C10H8N2S (P-1): calculated and measured properties

Volume: calculated: r2SCAN+D3(BJ) 10.04 Å³/atom; rVV10 10.1 Å³/atom; r2SCAN+rVV10 9.97 Å³/atom; LDA 9.118 Å³/atom; HSE06+D3(BJ) 10.2 Å³/atom; r2SCAN+D3(BJ)-ATM 10.18 Å³/atom | experiment: 10.49 Å³/atom (120 K, diffraction)